Simulation summary

Bi1 Co1 O6 Sb1 in No. 102 (absolute temperature 600 K) was studied in r2SCAN+U, where its median MFP of heat-carrying phonons equals 31 nm, its median group velocity of heat-carrying phonons equals 3.1 km/s and its median heat-carrier lifetime equals 8.7 ps. Within r2SCAN+rVV10, ordered Ba0.2Ca0.8Se in No. 12 (absolute temperature 600 K) is found to have a median MFP of heat-carrying phonons of 14 nm, a median group velocity of heat-carrying phonons of 2.3 km/s and a median heat-carrier lifetime of 5.7 ps. Experiment gives Ba3 Ge1 O1 (Pnma) a thermal conductivity of 0.77 W/(m K) (polycrystal, 80.4% dense, 300 K, less the electrons' part, laser flash). Ba3 Ge1 O1 in No. 62 (absolute temperature 300 K) was studied in r2SCAN+rVV10, where its κ_L equals 1.2 W/m·K, its k_L (no isotope scattering) equals 1.2 W/m·K, its polycrystalline lattice thermal conductivity (100 nm grain size) equals 0.99 W/m·K, its lattice component of thermal diffusivity equals 0.92 mm²/s, its C_V equals 1.31 MJ/(m³ K) and its heat-capacity-weighted anharmonic linewidth (% of frequency) equals 5.2. Within r2SCAN + SOC, conduction-band electrons in ordered Ga0.875Al0.125P in No. 216 is found to have a 900 K Seebeck coefficient when doped to 1e+18 carriers per cubic centimeter of -681 uV/K, a 900 K Seebeck coefficient when doped to 1e+19 carriers per cubic centimeter of -483 uV/K, a 900 K Seebeck coefficient when doped to 1e+20 carriers per cubic centimeter of -290 uV/K and a 900 K Seebeck coefficient when doped to 1e+21 carriers per cubic centimeter of -137 uV/K. Within r2SCAN + SOC, S2 Sn1 in No. 166 is found to have a thermopower S (undoped, T = 900 K) of -587 uV/K. Within HSE06 + SOC, p-type carriers in B2 F8 Sn1 in No. 12 is found to have a 900 K Seebeck coefficient when doped to 1e+18 carriers per cubic centimeter of 788 uV/K, a 900 K Seebeck coefficient when doped to 1e+19 carriers per cubic centimeter of 589 uV/K, a 900 K Seebeck coefficient when doped to 1e+20 carriers per cubic centimeter of 391 uV/K and a 900 K Seebeck coefficient when doped to 1e+21 carriers per cubic centimeter of 194 uV/K. Within r2SCAN and r2SCAN+rVV10, Mo1 Se2 in No. 187 (remark: signs depend on the cell's orientation) is found to have an electro-optic coefficient r22 of -0.01 pm/V. Within r2SCAN+rVV10, Al1 Ge1 Se1 in No. 166 (absolute temperature 600 K) is found to have a median MFP of heat-carrying phonons of 53 nm, a median group velocity of heat-carrying phonons of 2.3 km/s and a median heat-carrier lifetime of 20 ps.